Calculations on LaRuAsO (P4/nmm) with DFT (PBEsol) yield a frequency of the lowest Γ-point optical mode (negative values denote imaginary frequencies) of 63.15 cm⁻¹.
Calculations on trigonal Ge3SSe5 (#156) with rVV10 yield a frequency of the lowest Γ-point optical mode (negative values denote imaginary frequencies) of 19.36 cm⁻¹.
Calculations on orthorhombic Pd3CuW2 (#25) with DFT (PBEsol) (remark: without LO-TO splitting) yield a top zone-centre optical mode of 228 cm⁻¹.
Calculations on MgCrF6 (R-3) with r²SCAN+rVV10 yield a cell volume per atom of 11.5 Å^3/atom. In the lab, it shows a volume of 12.29 Å³/atom (diffraction).
Calculations on tetragonal In3Ti (#139) with HISS yield a theoretical bandgap of 0.00 eV.
Calculations on rhombohedral Zn2Mg3S3Se2 (#160) with DFT (PBEsol) yield a theoretical minimum direct band gap of 1.959 eV.
Calculations on tetragonal HfLaAs (#129) with r2SCAN meta-GGA yield a c-axis resistivity scaling figure of merit (ρ_0λ) of 29.08 10⁻¹⁶ Ω m².
Calculations on monoclinic V3Ba2O9 (#4) ((001) plane strained biaxially by +0.5%) with DFT (PBEsol) yield a cell volume per atom of 14.8 Å^3/atom. Experiment gives unstrained V3Ba2O9 (P21) a volume of 14.70 Å³/atom (diffraction).
Calculations on LuZn2In (Fm-3m) with DFT (PBEsol) (remark: without LO-TO splitting) yield a top zone-centre optical mode of 153 cm⁻¹.
With PET-OMAD-S (machine-learned potential), we obtain for tetragonal Mg2SSe (#122) a cell volume per atom of 24.3 Å^3/atom.
With DFT (PBEsol), we obtain for TiAl3-type Pd3In (I4/mmm) a density of states within about 0.2 eV of the Fermi energy of 0.433 states/eV per atom, an avg. Fermi velocity v_F of 6.090 10⁵ m/s, a direction-averaged Drude plasma frequency of 5.673 eV, an intraband plasma energy for polarisation parallel to the basal plane of 5.338 eV, an intraband plasma frequency ω_p (E ∥ c) of 6.291 eV and a ρ_0λ averaged over transport directions of 11.27 10⁻¹⁶ Ω m².
Calculations on rhombohedral Al7P6As (#160) with PET-MAD-S 1.6 (machine-learned potential) yield a frequency of the lowest Γ-point optical mode (negative values denote imaginary frequencies) of 52.01 cm⁻¹, an average lattice thermal conductivity at 300 K of 62.21 W/mK, an in-plane (⊥ c) lattice thermal conductivity at 300 K of 73.92 W/mK, a κ_ph ∥ c at 300 K of 38.78 W/mK and an average lattice thermal conductivity of the isotopically pure crystal at 300 K of 62.21 W/mK.